First-principles data

Crystal & Space group & System & observed & Method & Result \\
\hline
CaGeSe2 & Pmn21 & - & - & r²SCAN+rVV10 shifted to the HSE06 gap & calculated absorption onset relative to the band gap 0.01 eV; E$_{onset}$ (direct absorption, α = 10/μm) 1.78 eV; absorption coefficient at 589 nm from direct transitions 16 per μm; ideal solar cell efficiency η (thickness L = 0.5 μm, direct absorption) 33.1 % \\
BaFe2As2 & I4/mmm & - & plasma energy 1.87 eV (single crystal, in the basal plane, 300 K, ellipsometry) & r²SCAN & unscreened plasma frequency 0.81 eV; rms band velocity at the Fermi level 2.48 ×10⁵ m/s; electrical resistivity times electron MFP 202 ×10⁻¹⁶ Ω m²; smallest intraband plasma frequency 0.80 eV; Drude plasma energy (maximum over directions) 0.82 eV; ρ$_{0λ}$ along the best axis 182 ×10⁻¹⁶ Ω m² \\
zinc blende InN & - & - & - & r²SCAN & total solar absorptance of an opaque surface 78 %; visible light transmittance of a 10 nm film 71 %; average interband dielectric loss factor ε″ over the 800–2500 nm band 3.2 \\
tetragonal Ru$_{2}$CrGa & No. 123 & - & - & r²SCAN & formation energy from the elements -0.19 eV/atom \\
orthorhombic Cu$_{2}$Si & No. 63 & - & - & r²SCAN & formation energy from the elements 0.02 eV/atom \\
C10H16Cl2N4O3 & P-1 & - & - & r²SCAN+rVV10 & shortest C–Cl distance 1.74 Å \\
orthorhombic V$_{6}$MnGa & No. 38 & - & - & r²SCAN & unscreened plasma frequency 3.02 eV; rms band velocity at the Fermi level 2.25 ×10⁵ m/s; electrical resistivity times electron MFP 13.4 ×10⁻¹⁶ Ω m²; smallest intraband plasma frequency 2.75 eV; Drude plasma energy (maximum over directions) 3.40 eV; ρ$_{0λ}$ along the best axis 11.0 ×10⁻¹⁶ Ω m² \\
Zr10Ga3Sb3 & P-62m & - & - & r²SCAN & unscreened plasma frequency 2.41 eV; rms band velocity at the Fermi level 3.25 ×10⁵ m/s; electrical resistivity times electron MFP 29.3 ×10⁻¹⁶ Ω m²; smallest intraband plasma frequency 2.12 eV; Drude plasma energy (maximum over directions) 2.89 eV; ρ$_{0λ}$ along the best axis 22.1 ×10⁻¹⁶ Ω m² \\
orthorhombic RbTlF$_{2}$ & No. 26 & - & - & r²SCAN & effective hole mass parallel to a 0.66 m₀; effective mass of holes in the b direction 0.72 m₀; m$_{h}$* along c 0.99 m₀ \\
orthorhombic Sc$_{8}$Ru$_{2}$Ag & No. 44 & - & - & r²SCAN & avg. Bader vol. (Sc) 13.7 Å^3; avg. Bader vol. (Ru) 40.3 Å^3; avg. Bader vol. (Ag) 38.1 Å^3 \\
monoclinic Y$_{3}$Pt$_{4}$Zn$_{2}$ & No. 12 & - & - & r²SCAN & incompressibility 114 GPa \\
monoclinic LiSH·H$_{2}$O & No. 12 & - & - & r²SCAN+rVV10 shifted to the HSE06 gap & long-wavelength refractive index 1.70; high-frequency dielectric constant ε$_{∞}$ 2.90; real part of the complex refractive index at 589 nm 1.73; long-wavelength birefringence 0.052; Δn at 589 nm 0.056; V-number 34 \\
trigonal EuMn$_{2}$P$_{2}$ & No. 164 & - & - & r²SCAN+U & mean atomic spin moment of europium including its induced spin density 6.99 Bohr magnetons; mean atomic spin moment of manganese including its induced spin density 4.4 Bohr magnetons \\
rhombohedral Y$_{8}$Ge$_{3}$Te$_{4}$S & No. 166 & - & - & r²SCAN+rVV10 & hyperbolic window width 0.00 eV; average interband dielectric loss factor ε″ over the 800–2500 nm band 3.8 \\
CuPtCrO6 & P-31c & - & - & r²SCAN & DOS at the Fermi level (SOC included) 0.39 per eV per atom; cohesive energy including spin-orbit coupling 4.29 eV/atom \\
tetragonal La$_{5}$SnSi$_{2}$ & No. 140 & - & - & r²SCAN & EFG V$_{zz}$ (Sn) 2.60 ×10²¹ V/m²; asymmetry parameter η of the Sn EFG tensor 0.00; EFG V$_{zz}$ (Si) 3.28 ×10²¹ V/m²; asymmetry parameter η of the Si EFG tensor 0.23 \\
monoclinic Pb$_{2}$Pd(SeO$_{3}$)$_{2}$Cl$_{2}$ & No. 14 & - & band gap 1.96 eV (powder, diffuse reflectance absorption edge) & HSE06 & calculated E$_{g}$ 3.02 eV \\
tetragonal Mg$_{2}$TaAl$_{5}$ & No. 139 & - & - & r²SCAN & DOS at the Fermi level (SOC included) 0.40 per eV per atom; cohesive energy including spin-orbit coupling 3.71 eV/atom \\
monoclinic Ca$_{3}$(PO$_{4}$)$_{2}$ & No. 14 & - & - & r²SCAN & CBM effective mass 0.61 m₀ \\
hexagonal Zr$_{3}$Ti$_{4}$ & No. 176 & - & - & r²SCAN & shear modulus of elasticity 32.1 GPa; Young's modulus E 87.4 GPa; Poisson's coefficient ν 0.36; crystal density 5.54 g/cc; inverse volume compressibility 104 GPa; universal elastic anisotropy (A$_{U}$) 0.86 \\
SrPdP2O7 & Imma & - & - & r²SCAN & shortest P–O distance 1.48 Å; shortest Pd–O distance 2.03 Å; shortest Sr–O distance 2.47 Å \\
C11H12Cl4CuN2 & C2/c & - & - & r²SCAN+rVV10 & electron DOS effective mass 15 m₀; 300 K effective density of conduction-band states N$_{C}$ 1.4e+21 cm⁻³; energy offset of the next same-spin conduction band 0.00 eV; separation between the spin-up and spin-down conduction band minima 1.19 eV; hole effective mass 14 m₀; hole DOS mass m$_{dh}$ 6.9 m₀ \\
tetragonal Tl$_{2}$SnTe$_{5}$ & No. 140 & 119Sn Mössbauer spectrum & - & r²SCAN+rVV10 & δ(Sn) relative to CaSnO$_{3}$ or SnO$_{2}$ 1.95 mm/s; Mössbauer quadrupole splitting of tin 0.25 mm/s; EFG V$_{zz}$ (Sn) -3.01 ×10²¹ V/m²; asymmetry parameter η of the Sn EFG tensor 0.00 \\
monoclinic ordered Sr$_{0.5}$Ca$_{0.5}$YSe$_{2}$ & No. 10 & - & - & r²SCAN+rVV10 & Sr 4d projected DOS at the Fermi level (states/eV per Sr atom) 0.34; Ca 3d projected DOS at the Fermi level (states/eV per Ca atom) 0.28; Y 4d projected DOS at the Fermi level (states/eV per Y atom) 0.96; Se 4p projected DOS at the Fermi level (states/eV per Se atom) 0.061 \\